First-principles data

orthorhombic ordered Cd0.5Hg0.5S0.25Se0.25Te0.5 [Amm2] was studied in DFT (LDA), where its ΔHf equals -0.30 eV atom⁻¹.

tetragonal Ti2VBi [P4/mmm] was studied in DFT-PBEsol, where its ΔHf equals -0.08 eV atom⁻¹.

Within PBEsol+D3(BJ), rhombohedral CaMgSe2 [R-3m] is found to have a ΔHf of -1.68 eV atom⁻¹.

Within DFT-HSE06, rhombohedral Hf2GaC [R-3m] is found to have a ΔHf of -0.84 eV atom⁻¹.

Within TM, rhombohedral La2RuAlO6 [R-3] is found to have a ΔHf of -2.84 eV atom⁻¹.

Within DFT-r2SCAN, rhombohedral In2NP [R3m] is found to have a ΔHf of -0.05 eV atom⁻¹.

rhombohedral B4PSb3 [R3m] was studied in DFT (LDA), where its ΔHf equals 0.27 eV atom⁻¹.

Within DFT-r2SCAN, rhombohedral SrAsH [R3m] is found to have a ΔHf of -0.88 eV atom⁻¹.

hexagonal ZrNi2Zn3 [P6/mmm] was studied in PET-OMat-S (machine-learned potential), where its ΔHf equals -0.34 eV atom⁻¹.

Within DFT-r2SCAN, monoclinic Rb2K2AuICl2 [P2/m] is found to have a ΔHf of -1.61 eV atom⁻¹.

trigonal HfV5 [P-3m1] was studied in PET-MAD-S 1.6 (machine-learned potential), where its ΔHf equals 0.13 eV atom⁻¹.

Within DFT-HSE06, tetragonal ordered Hg0.5Zn0.5Se0.75Te0.25 [P-4m2] is found to have a ΔHf of -0.54 eV atom⁻¹.

Within DFT-PBEsol, Mg2LaZnP3 [P63/mmc] is found to have a ΔHf of -0.82 eV atom⁻¹.

Within SOGGA, tetragonal Ni3Sn [I4/mmm] is found to have a ΔHf of -0.25 eV atom⁻¹. When Ni3Sn (P63/mmc) is measured, the formation enthalpy is -93.8 kJ/mol.

Within MS1, orthorhombic Y2InSn [Amm2] is found to have a ΔHf of -0.77 eV atom⁻¹.

monoclinic Li2ZnSnS2Se2 [C2] was studied in DFT (LDA) (remark: doubtful: it includes the strain energy of another functional's geometry), where its ΔHf equals -0.87 eV atom⁻¹.

rhombohedral LaZrAs2 [R-3m] was studied in DFT-HSE06, where its ΔHf equals -1.54 eV atom⁻¹.

monoclinic Ge2BiSbSe5 [Cm] was studied in DFT-HSE06, where its ΔHf equals -0.22 eV atom⁻¹.

rhombohedral Ge3Sb2SeTe5 [R3m] was studied in DFT-HSE06 (remark: doubtful: it includes the strain energy of another functional's geometry), where its ΔHf equals -0.07 eV atom⁻¹.

tetragonal ordered NaCaP0.5As0.5 [P4mm] was studied in DFT-HSE06, where its ΔHf equals -0.81 eV atom⁻¹.

monoclinic CdSnZn2Te4 [C2/m] was studied in r2SCAN+SOC (remark: doubtful: it includes the strain energy of another functional's geometry), where its ΔHf equals -0.28 eV atom⁻¹.

Bi2Se2Te [Immm] was studied in vdW-DF-C09 (remark: doubtful: it relaxed to a cell whose proportions differ from the given one's by over 8%), where its ΔHf equals -0.23 eV atom⁻¹. In the lab, Bi2Se2Te (R-3m) shows a formation enthalpy of -128 kJ/mol.

rhombohedral ordered TaSi1.5Ge2.5 [R3m] was studied in DFT-HSE06 (remark: doubtful: it includes the strain energy of another functional's geometry), where its ΔHf equals 0.53 eV atom⁻¹.

AsS5F [P1] was studied in rVV10, where its ΔHf equals -0.48 eV atom⁻¹.

tetragonal TiWV2Ge2 [P4mm] was studied in OFR2, where its ΔHf equals -0.32 eV atom⁻¹.

tetragonal ordered CdS0.4Se0.2Te0.4 [I-4m2] was studied in r2SCAN+SOC (remark: doubtful: it includes the strain energy of another functional's geometry), where its ΔHf equals -0.68 eV atom⁻¹.

Within r2SCAN+D3(BJ)-ATM, cubic Ca2ScTaO6 [Fm-3m] is found to have a ΔHf of -3.40 eV atom⁻¹.

Within DFT (LDA), C2Br4S2 [P21/c] (remark: doubtful: it includes the strain energy of another functional's geometry) is found to have a ΔHf of 0.09 eV atom⁻¹.

PtAl6Ge2 [P-62m] was studied in DFT-PBEsol, where its ΔHf equals -0.29 eV atom⁻¹.

tetragonal BaSrZn [P4/mmm] was studied in DFT (LDA), where its ΔHf equals -0.11 eV atom⁻¹.

triclinic RbCdIrI2Br2Cl2 [P1] was studied in DFT-PBEsol, where its ΔHf equals -0.93 eV atom⁻¹.

tetragonal MnFe2Al3 [P4/mmm] was studied in PET-OMat-S (machine-learned potential), where its ΔHf equals -0.32 eV atom⁻¹.